Computed values

Cd₂HgSeTe₂ (Imm2) / Stillinger-Weber (force field) / incompressibility 46 GPa
rock-salt indium nitride (Fm3̄m) / r²SCAN / incompressibility 186 GPa; vs experimental value: bulk modulus 170 GPa
Co₂CuAu₃In₆ (P2/m) / SevenNet-0 (machine-learned potential) / incompressibility 84 GPa
Na₂LiGa₃S₃Se₃ (P31m) / MACE-MPA-0 (machine-learned potential) / incompressibility 41 GPa
ZrTiGe₂Si₂ (P2) / MACE-MPA-0 (machine-learned potential) / incompressibility 129 GPa
Rh₃Co₇Ru₂ (P321) / SevenNet-0 (machine-learned potential) / incompressibility 240 GPa
Ba₂TiNbS₆ (P3̄m1) / DFT-LDA / incompressibility 61 GPa
Ti₂Mo₅ (C2/m) / EAM (force field) / incompressibility 201 GPa
RuIr₆ (C2/m) / MACE-MPA-0 (machine-learned potential) / incompressibility 430 GPa
Al₅GaN₆ (P31m) / MACE-MPA-0 (machine-learned potential) / incompressibility 178 GPa
InGa₅P₅As (P3m1) / SevenNet-0+D3(BJ) (machine-learned potential) / incompressibility 73 GPa
Co2CSe (Pmn21) / MACE-MPA-0 (machine-learned potential) / incompressibility 113 GPa